{"compound": "GeO4Si", "space_group": "Cmmm", "system": "under uniaxial strain of -1.5% in the [100] direction", "method": "DFT (PBEsol)", "remark": "without LO-TO splitting", "ω_max(Γ) [cm^-1]": 889}
{"compound": "HfZr2N3", "space_group": "C2/m", "system": "C2/m order with 50% unlike pairs", "method": "PET-OMAD-S (machine-learned potential)", "energy relative to the C2/m ordering with 44% unlike pairs [meV atom⁻¹]": 3.146}
{"compound": "BInNP", "space_group": "R3m", "method": "DFT (PBEsol)", "mean atomic volume [Å³/atom]": 14}
{"compound": "LiBaBi", "space_group": "P-62m", "system": "+2% uniaxial strain along [0001]", "method": "DFT (PBE)", "lowest q = 0 optical phonon frequency ν_opt (minus sign if imaginary) [cm^-1]": 40.66}
{"compound": "Cs2MoNaF6", "space_group": "Fm-3m", "system": "+2.4% biaxial strain in the (111) plane, other dimensions held", "method": "DFT (PBE)", "remark": "without LO-TO splitting", "ω_max(Γ) [cm^-1]": 467}
{"compound": "Y2Si2O7", "space_group": "P21/m", "measured": "volume 12.79 Å³/atom (diffraction)", "method": "DFT (PBE)", "mean atomic volume [Å³/atom]": 13}
{"compound": "HfO4Si", "space_group": "P-6m2", "system": "(10-10) biaxial strain, ε = +1%", "measured": "unstrained HfO4Si (I41/amd): highest zone-centre phonon 1022 cm⁻¹ (powder, Raman spectroscopy)", "method": "DFT (r2SCAN)", "remark": "without LO-TO splitting", "ω_max(Γ) [cm^-1]": 1178}
{"compound": "GeNbSi3Ti3", "space_group": "Pm", "system": "[010], [001] shear strain component = +1.5%", "method": "DFT (PBEsol)", "mean nearest-neighbour (NN) spacing [Å]": 2.558, "shortest Nb–neighbor distance in the first coordination shell [Å]": 2.565, "maximum first-shell bond length around niobium [Å]": 2.968}
{"compound": "Mo3O12W", "space_group": "Pm", "method": "r2SCAN+rVV10", "remark": "doubtful: it includes the strain energy of another functional's geometry", "formation energy [eV per atom]": -2.1}
{"compound": "SSeTi", "system": "free-standing 2D crystal, +3% in-plane uniaxial strain perpendicular to the shortest lattice vector, other dimensions fixed", "method": "DFT (PBEsol)", "calculated bandgap [eV]": 0.0}
{"compound": "GeO8Si3", "space_group": "C2", "system": "(001) biaxial strain, ε = -1.6%", "method": "DFT (PBEsol)", "mean atomic volume [Å³/atom]": 14}
{"compound": "CuAu-ordered AlAs2Ga", "space_group": "P-4m2", "system": "(001) biaxial strain, ε = -1%", "method": "DFT (PBE)", "remark": "doubtful", "mean high-frequency relative permittivity": 11.87, "directionally averaged long-wavelength refractive index": 3.446}
{"compound": "La2Mn3Ir3Ge4", "space_group": "P2/m", "system": "+0.75% biaxial strain in the (001) plane", "method": "DFT (r2SCAN)", "near-Fermi-level density of states (DOS, window half-width ≈ 0.4 eV) [states/eV per atom]": 0.540, "spin polarization around the Fermi energy [%]": -13.55, "highest spin moment of any atom [μ_B]": 3.225}
{"compound": "Ag2AlLi", "space_group": "Fm-3m", "method": "DFT (r2SCAN)", "near-Fermi-level density of states (DOS, window half-width ≈ 0.2 eV) [states/eV per atom]": 0.258, "average Fermi velocity [10⁵ m/s]": 12.74}
{"compound": "phenacite-type Ge3N4", "system": "+1% equibiaxial strain in (0001), other strain components zero", "method": "DFT (PBE)", "calculated bandgap [eV]": 1.9}
{"compound": "Al3In2N5", "space_group": "R-3m", "system": "(0001) biaxial strain, ε = -1.2%", "method": "DFT-LDA", "electron band mass [mₑ]": 0.34}
{"compound": "Co3Pt2Si10", "space_group": "I4/mmm", "method": "WC", "near-Fermi-level density of states (DOS, window half-width ≈ 0.4 eV) [states/eV per atom]": 0.233}
{"compound": "KO6ScZr2", "space_group": "Amm2", "method": "SCAN", "electron band mass [mₑ]": 1.63}
{"compound": "SrAl2HfO6", "space_group": "R32", "method": "optB88-vdW", "electron band mass [mₑ]": 0.68}
{"compound": "beta-tin Si", "method": "DFT (PBE)", "near-Fermi-level density of states (DOS, window half-width ≈ 0.2 eV) [states/eV per atom]": 0.345, "average Fermi velocity [10⁵ m/s]": 12.69}
{"compound": "Cd2SSe", "space_group": "R3m", "method": "DFT (PBEsol)", "mean atomic volume [Å³/atom]": 26}
{"compound": "GaInN2", "space_group": "P3m1", "system": "P3m1-type order, 38% pairs of dissimilar atoms", "method": "MACE-MPA-0+D3(BJ) (machine-learned potential)", "mean atomic volume [Å³/atom]": 14}
{"compound": "AsFW", "space_group": "P-6m2", "system": "at the lattice parameters of WPF", "method": "PW91", "calculated bandgap [eV]": 0.0}
{"compound": "MgCd2ZnS4", "space_group": "P3m1", "method": "BLYP", "electron band mass [mₑ]": 0.18}
{"compound": "Co8Mo3Ti", "space_group": "P-4m2", "system": "+2% equibiaxial strain in (001), other strain components zero", "method": "DFT (PBEsol)", "remark": "doubtful", "strain energy [meV atom⁻¹]": 15.67}
{"compound": "CaMnTe2", "space_group": "C2/m", "method": "SevenNet-l3i5 (machine-learned potential)", "mean atomic volume [Å³/atom]": 29}
{"compound": "gamma''-FeN", "system": "under uniaxial strain of -1.6% in the [110] direction", "measured": "unstrained FeN (F-43m): volume 9.99 Å³/atom (diffraction)", "method": "PET-OMat-S (machine-learned potential)", "mean atomic volume [Å³/atom]": 9}
{"compound": "As5O9Tl3", "space_group": "P31m", "method": "SevenNet-l3i5 (machine-learned potential)", "elastic stiffness constant C44 [GPa]": 2.09, "Poisson's ratio ν_H in the Hill approximation": 0.240, "polycrystalline longitudinal elastic wave velocity v_l [km/s]": 1.225, "shear sound speed (polycrystalline) [km/s]": 0.716, "Debye temperature from elastic wave velocities [K]": 83.66}
{"compound": "Te", "space_group": "P3121", "measured": "C33 72.2 GPa (trigonal, adiabatic), C44 31.3 GPa (single crystal, 295 K, sound velocity), Poisson's ratio 0.33 (hexagonal), longitudinal speed of sound 2610 m/s, transverse speed of sound 1.41 km/s (polycrystal, 98% dense, ultrasonic pulse-echo), Debye temperature 153 K (trigonal)", "method": "RPBE", "elastic stiffness constant C33 [GPa]": 52.03, "elastic stiffness constant C44 [GPa]": 25.02, "Poisson's ratio ν_H in the Hill approximation": 0.256, "polycrystalline longitudinal elastic wave velocity v_l [km/s]": 2.513, "shear sound speed (polycrystalline) [km/s]": 1.439, "Debye temperature from elastic wave velocities [K]": 140.9}
{"compound": "LiMnNa3O3", "space_group": "Cc", "method": "DFT (r2SCAN)", "calculated E_g sampled on the k-grid (possibly larger than the full-zone gap, set to 0 when less than 0.1 eV) [eV]": 0.65}
{"compound": "Hg2Te3Zn", "space_group": "Imm2", "method": "Stillinger-Weber (force field)", "bulk modulus [GPa]": 45}
{"compound": "PbSn4Te5", "space_group": "I4/mmm", "method": "PET-MAD-S 1.6 (machine-learned potential)", "formation energy [eV per atom]": -0.3}